Computed values

According to DFT-r2SCAN, Al2Co2CuIrMn2 (space group P-4m2) (ordering with P-4m2 symmetry, 100% of pairs unlike) has a magnetization M of 1.19 μ_B/atom.
According to DFT-r2SCAN, In2O2Te (space group I4/mmm) has a frequency of the lowest Γ-point optical mode (negative values denote imaginary frequencies) of -58.04 1/cm.
At the PET-MAD-S 1.6 (machine-learned potential) level, ordered ZnSe0.625S0.125Te0.25 (space group F222) shows a formation enthalpy of -0.46 eV per atom.
According to DFT-HSE06, matlockite-type BaClF has a calculated energy band gap of 6.82 eV.
At the rVV10 level, HfMnNSn (space group Cmcm) shows a cell volume per atom of 18.3 Å3/atom.
According to DFT-PBEsol, BaBi2Zn2 (space group I4/mmm) (+1% strain applied along the [110] axis) has a calculated energy band gap of 0.00 eV.
At the MS0 level, Re2GaC (space group P63/mmc) shows a formation enthalpy of 0.47 eV per atom.
According to PBEsol+D3(BJ), Ba2HIO (space group P-1) (ordering with P-1 symmetry, 57% of pairs unlike) has an average electron effective mass of 1.53 mₑ.
According to DFT-PBEsol, Br2ClTl3 (space group P-3m1) has a cell volume per atom of 34.0 Å3/atom.
At the DFT-PBEsol level, F6GaTl (space group R-3) (remark: doubtful) shows a hole effective mass (harmonic mean over directions) of 2.840 mₑ.
According to TASK, Al6AsN5 (space group P31m) has an average electron effective mass of 0.30 mₑ.
According to DFT-r2SCAN, Rb2NaNF6 (space group Fm-3m) (remark: doubtful) has a hole effective mass (harmonic mean over directions) of 6.781 mₑ.
At the DFT-PBEsol level, Be2CuScTe4 (space group Aem2) shows a cell volume per atom of 25.6 Å3/atom.
At the HSE06+D3 level, C10H6Te2 (space group P-1) shows a crystal density of 2.669 g cm⁻³, an average nearest-neighbor distance of 1.260 Å, a unit-cell parameter a of 5.815 Å, a unit-cell parameter b of 8.136 Å, a lattice parameter c of 10.38 Å and a ⟨d_NN⟩ (Te site, 2-fold coordination) of 2.073 Å.
At the DFT-r2SCAN level, MoNb2O8 (space group Cmm2) (pressure: 5 GPa) shows a hole effective mass (harmonic mean over directions) of 2.232 mₑ.
According to DFT-PBEsol, Au2CuInPd (space group P3m1) has a cell volume per atom of 17.7 Å3/atom.
According to evGW0@r²SCAN, ScNbO4 (space group Cmmm) (-1.6% uniaxial strain along [100]) has a calculated smallest direct gap of 3.990 eV. Experiment gives ScNbO4 (P2/c) an optical gap of 4.8 eV (from a fit with excitons, not a Tauc plot, at room temperature, by diffuse reflectance, on a powder).
At the DFT-HSE06 level, MgPb4SSe4 (space group I4/m) (under biaxial strain of +0.5% in the (001) plane) shows a calculated energy band gap of 1.36 eV.
According to DFT-HSE06, KTe3 (space group C2/m) (remark: doubtful: it includes the strain energy of another functional's geometry) has a formation enthalpy of -0.44 eV per atom.
According to MS0, B4Ta3 (space group Immm) has an electronic density of states near the Fermi level (within about 0.2 eV) of 0.263 states/eV per atom.
At the DFT-r2SCAN level, Cu3Ga2Pt2 (space group R3m) (+3% strain applied along the [0001] axis) shows a cell volume per atom of 14.0 Å3/atom.
At the rev-vdW-DF2 level, CuF3 (space group C2/m) (under +4.5% shear between [010] and [001]) shows an onset energy of strong light absorption (abs. coeff. 10/μm) of 1.620 eV, a reflectivity R(λ = 589 nm) of 23.70 %, a real refractive index (589 nm) of 2.594, a 589 nm extinction coefficient of 0.826, a real refractive index (193 nm) of 1.045 and a 193 nm extinction coefficient of 0.000.
According to DFT-r2SCAN, InTe2 (space group P-3m1) has a compression modulus of 48 GPa.
At the SOGGA11 level, Ge3Se5Sn3Te (space group P4mm) (under biaxial strain of -0.8% in the (001) plane) shows a strain energy E_s of 2.389 meV/atom and a mean biaxial stress (tension positive) of -1.738 GPa.
At the rev-vdW-DF2 level, Ce2Cl2Ge (space group P-3m1) (pressure: 2 GPa) shows a ΔV/V of -5.909 %.
According to r²SCAN+rVV10, C12H28NiP2Se4 (space group P21/c) has a calculated smallest direct gap of 1.297 eV.
According to r²SCAN+SOC, Ge2Ni2U (space group I4/mmm) has an electronic density of states near the Fermi level (within about 0.4 eV) of 0.962 states/eV per atom, a largest on-site spin moment of 2.216 Bohr magnetons and a max. abs. orbital moment on a single atom of 1.533 Bohr magnetons.
At the DFT-r2SCAN level, ordered Zr0.5Ti3.5AuAg (space group I4mm) (under biaxial strain of +0.75% in the (001) plane) shows a calculated energy band gap of 0.00 eV.
According to DFT-r2SCAN, C4NZr8 (space group P-4m2) has an electronic density of states near the Fermi level (within about 0.4 eV) of 0.437 states/eV per atom.
At the DFT-r2SCAN level, O2Y (space group I4_1/amd) shows a formation enthalpy of -2.70 eV per atom.
At the vdW-DF level, Ag2BaCa2Ga2 (space group R-3m) (fixed BaCa2Zn2Ga2 cell) shows an electronic density of states near the Fermi level (within about 0.2 eV) of 0.928 states/eV per atom.
At the r²SCAN50 level, ordered In0.1Ga0.1Al0.8As0.4P0.6 (space group Pm) shows a calculated energy band gap of 4.23 eV.